DFT results

r²SCAN gives PdNi2 [P-3m1, no. 164] a density of states within about 0.4 eV of the Fermi level of 1.219 states/eV per atom, a spin polarisation near the Fermi level of -75.45 % and a largest spin moment on one atom of 0.861 μB. HSE06 gives gadolinium indate (GdInO3) [P3m1, no. 156] ((1,1) superlattice) a net moment of 1.40 μB per atom. r²SCAN predicts that PtGeTe [P213, no. 198] has a hole mass (harmonic mean over directions) of 0.202 m_e. HSE06 gives yttrium disulfide (YS2) [Immm, no. 71] a median energy of the optical transitions of 6.566 eV. r²SCAN gives BaSbO3 [C2/m] (remark: doubtful) a mean electron mass of 0.27 electron masses. PBEsol+D3(BJ) gives Cu2C2N2SeS [Pm] (1 + 1 superlattice) a hole mass (harmonic mean over directions) of 0.641 m_e. LDA gives Nb2Pd [I4/mcm, no. 140] an energy of formation of -0.09 eV per atom. HSE06 predicts that Sn3Te [P4/mmm, no. 123] has a calculated band gap of 0.00 eV. PBEsol predicts that Ca2Pt2Cd [Immm, no. 71] has a volume of 21.8 Å³ per atom. r²SCAN gives sodium niobate (NaNbO3) [Pm-3m, no. 221] a volume of 12.3 Å³ per atom. Experimentally, NaNbO3 (Pm-3m) has a volume of 12.24 Å³/atom (diffraction). HSE06 gives Hf2Cu2SnSiP2 [P-4m2, no. 115] a calculated band gap of 0.00 eV. EAM (force field) gives Mg4NiPdAl2 [P-6m2, no. 187] ((3,3) superlattice) a volume of 19.6 Å³ per atom. vdW-DF3-opt1 predicts that LaNi2In [Pmma, no. 51] has a density of states within about 0.4 eV of the Fermi level of 0.663 states/eV per atom. PET-MAD-S 1.6 (machine-learned potential) predicts that RhAuCd2In2 [P4mm, no. 99] ((1,1) superlattice) has an elastic Debye temperature of 131.5 K. HISS gives Ca2Rh2SiGeN2 [P4mm, no. 99] ((1,1) superlattice) a calculated band gap of 0.00 eV. HSE06 gives Sc4Hf2TlIn [P4/mmm] (2 + 2 superlattice) an energy of formation of -0.22 eV per atom. HSE06 gives A-type lutetium oxide [P-3m1, no. 164] a mean electron mass of 0.40 electron masses. revTPSS gives HfMn2AsP [P4/mmm, no. 123] ((1,1) superlattice) (remark: doubtful: it includes the strain energy of another functional's geometry) an energy of formation of -0.59 eV per atom. r²SCAN predicts that Pt10CdIn [Cmmm, no. 65] ((2,2) superlattice) has a volume of 15.9 Å³ per atom. MS-B86bl gives Ta2W [P4/mmm, no. 123] (remark: doubtful: it includes the strain energy of another functional's geometry) an energy of formation of -0.06 eV per atom. MS-PBEl gives TiAl2 [Cmmm, no. 65] a density of states within about 0.4 eV of the Fermi level of 0.455 states/eV per atom. BLYP gives FeCoRuGe [F-43m] (1 + 1 superlattice) a calculated band gap of 0.00 eV. v2-sregTM predicts that ZrTiSi [P4/nmm, no. 129] ((1,1) superlattice) has a density of states within about 0.4 eV of the Fermi level of 0.847 states/eV per atom. r²SCAN gives RuTe2 [Pa-3] an energy of formation of -0.40 eV per atom. In experiments on it, the formation enthalpy is -179 kJ/mol (pyrite type, 298 K). MACE-MPA-0 (machine-learned potential) predicts that antiperovskite AlY3C has a volume of 23.0 Å³ per atom. r²SCAN gives Gd2MoO2 [I4/mmm, no. 139] a volume of 19.7 Å³ per atom. PBEsol gives CrFe2Co [I-4m2, no. 119] (remark: doubtful) a density of states within about 0.4 eV of the Fermi level of 1.335 states/eV per atom, a spin polarisation near the Fermi level of -4.23 % and a largest spin moment on one atom of 0.819 μB. r²SCAN gives RhPt2AlGa [Cmmm] (2 + 2 superlattice) (remark: doubtful: the k-mesh, or the interpolation on it, may be too coarse) a density of states within about 0.4 eV of the Fermi level of 0.266 states/eV per atom. r²SCAN predicts that TaTiCo2Pt2Al2 [P2/m, no. 10] ((2,2) superlattice) has a mean distance from Ti to its 12 nearest neighbours of 2.715 Å and a mean distance from Ta to its 12 nearest neighbours of 2.732 Å. AM05 predicts that VSnO4 [Cmmm, no. 65] ((1,1) superlattice) has a calculated band gap of 0.00 eV. rSCAN predicts that MoWB2O8 [P-4] (1 + 1 superlattice) (remark: doubtful: it includes the strain energy of another functional's geometry) has an energy of formation of -2.11 eV per atom. MACE-MPA-0 (machine-learned potential) predicts that MgIrRuCoC [Pmmm, no. 47] ((1,1) superlattice) has an elastic Debye temperature of 448.5 K.